Measurements on TlInTe2 (I4/mcm) find a Debye temperature of 148 K (TlSe type).
Task: estimate the AM05 result for TlSe-type thallium indium telluride.
Answer: longitudinal sound velocity 2.31 km s⁻¹, transverse sound velocity 1.34 km s⁻¹ and Debye characteristic temperature 138 K

Experimentally, NaBiO3 (R-3) has a = 5.56, c = 16.02 Å (diffraction).
Task: estimate the PBE0 result for ilmenite sodium metabismuthate in R-3, rhombohedral.
Answer: a-axis lattice constant 5.560 angstrom and unit cell dimension c 16.093 angstrom

In the lab, BN (F-43m) shows a bulk modulus of 369 GPa (cubic).
Q: What does B3LYP give for boron nitride (BN) in F-43m, cubic?
A: The K_0 is 386 GPa.

Task: estimate the HSE06+D3 result for CdNa2Ge2S6 in Cc, monoclinic.
Answer: ΔH_f -0.80 eV per atom

Task: estimate the HSE06, corrected for spin-orbit coupling result for tetragonal strontium tungsten oxide.
Answer: theoretical energy band gap 6.13 eV

Measurements on MoBr3 (phase not stated) find a formation enthalpy of -284 kJ/mol (298 K).
Task: estimate the RPBE result for MoBr3 in Pmmn (remark: it relaxed far from the starting structure).
Answer: ΔH_f -0.62 eV per atom

Experiment gives Ga2Se3 (Cc) a volume of 24.56 Å³/atom (diffraction).
Task: estimate the r2SCAN+D4 result for β-Ga2Se3 in Cc.
Answer: average volume per atom 24.7 Å³/atom

As measured, Be4Si2O9H2 (Cmc21) has a bulk modulus of 70 GPa (bertrandite, single crystal, isothermal, static compression).
Q: What does MS2, Reuss's bound, as under hydrostatic pressure give for bertrandite (Be4Si2O9H2)?
A: The K_0 is 72 GPa.

Measurements on Nd10OSe14 (I41/acd) find a = 15.598, c = 20.629 Å (293 K, diffraction).
Task: estimate the rVV10 result for Nd10OSe14 in I41/acd, tetragonal.
Answer: a-axis lattice constant 15.868 angstrom and unit cell dimension c 21.034 angstrom

Task: estimate the r2SCAN, corrected for spin-orbit coupling result for Ag2RbSbS4 in P3221, trigonal.
Answer: ΔH_f -0.50 eV per atom

In experiments on InGdBa2Se5 (Cmc21), the band gap is 2.24 eV (diffuse reflectance).
Q: What does B3LYP give for InGdBa2Se5 in Cmc21, orthorhombic?
A: The theoretical minimum direct band gap is 2.38 eV.

Task: estimate the r2SCAN result for tetragonal potassium hyperoxide.
Answer: spin magnetic moment of O 0.33 μ_B

Task: estimate the PBE result for orthorhombic gadolinium ferrite.
Answer: low-frequency dielectric constant 59.8

In the lab, Mo2Zr (Fd-3m) shows a bulk modulus of 200.4 GPa.
Q: What does vdW-DF2 give for Mo2Zr Laves phase?
A: The K_0 is 170 GPa.

When RuAl (Pm-3m) is measured, the shear modulus is 106 GPa (polycrystal, experimental column of Table 8), the Young's modulus is 267 GPa and the Poisson's ratio is 0.28 (polycrystal, experimental column of Table 8).
Q: What does r2SCAN+D4 give for CsCl-type ruthenium monoaluminide?
A: The rigidity modulus μ of the isotropic aggregate is 119 GPa, the tensile modulus (isotropic) is 304 GPa, the isotropic Poisson ratio ν is 0.277, the C11 is 355 GPa, the C12 is 163 GPa and the C13 is 163 GPa.

In the lab, YCsTe3O8 (R-3) shows a = 7.377, c = 28.933 Å (298 K, diffraction).
Q: What does HSE06+D3 give for YCsTe3O8 in R-3, rhombohedral?
A: The a-axis lattice constant is 7.228 angstrom and the unit cell dimension c is 28.629 angstrom.